DFT results

In the lab, Ca1 Nb2 O6 (Pbcn) shows a volume of 12.41 Å³/atom (diffraction). Within r2SCAN meta-GGA, Ca1 Nb2 O6 in C2/m, monoclinic is found to have a volume per atom of 13.8 Å^3/atom.
Within r2SCAN meta-GGA, a random alloy of Sn0.619Ge0.381O2 in P42/mnm is found to have a volume per atom of 11.0 Å^3/atom.